PET-OMat-S (machine-learned potential) gives SrRuCuZn in R3m an E_f of 0.1 eV per atom. vdW-DF3-opt1 gives Ga7Ni2Sc in I4/mmm, no. 139 (constrained to the ScPt2Ga7 lattice) a computed band gap of 0.0 eV. DFT-LDA predicts that hexagonal lanthana in P-3m1, no. 164 ((11-20) in-plane biaxial strain of -1%) has a V/N of 16 Å^3/atom. When unstrained La2O3 (Ia-3) is measured, the volume is 18.62 Å³/atom (diffraction). SCC-DFTB+LJ (tight binding) gives C7H8S in P21, no. 4 (under 6 GPa) (remark: doubtful) an effective mass of electrons of 3.87 m_e. SCAN+rVV10 predicts that HfSnS2Se2 in Cm has a DOS near EF (about ±0.2 eV) of 0.159 states/eV per atom. DFT-LDA gives C12H10P2Te2 in P1, no. 1 a direction-averaged hole mass mh (harmonic mean) of 0.998 m_e. HSE predicts that indium niobate in P2/c, no. 13 (+1.5% strain along [010], no Poisson relaxation) has a computed minimum direct band gap of 4.867 eV and a median of the optical transition energies of 8.727 eV. rev-vdW-DF2 gives In2La2O4I3Br in I4mm, no. 107 an E_f of -2.1 eV per atom. GGA-PBEsol predicts that NaCl3 in R-3m has a V/N of 29 Å^3/atom. GGA-PBEsol predicts that calcium metagermanate wollastonite ((001) in-plane biaxial strain of +1.6%) has a V/N of 15 Å^3/atom. Measurements on unstrained CaGeO3 (P-1) find a volume of 14.31 Å³/atom (diffraction). r²SCAN predicts that Pd2CoW2Si4 in P3m1, no. 156 has a D_calc of 9.185 g cm⁻³, an average nearest-neighbor distance of 2.390 Å, a unit cell dimension a of 3.470 Å, a c-axis lattice parameter of 13.04 Å and an avg. 1NN shell distance (Pd site) of 2.687 Å. HSE gives Sn2Ba4Sb5 in P2/m, no. 10 a DOS near EF (about ±0.4 eV) of 0.335 states/eV per atom. DFT-LDA predicts that NbRb3O4 in I-42m, no. 121 has a Debye temperature ΘD from the average sound velocity of 181.5 K. HSE gives BaSrZn6In in P3m1 a computed band gap of 0.0 eV. r²SCAN predicts that SnAuAgO2 in C2/c, no. 15 has an effective mass of electrons of 0.45 m_e. r²SCAN gives titanium monosilicide in P4/mmm, no. 123 a V/N of 14 Å^3/atom.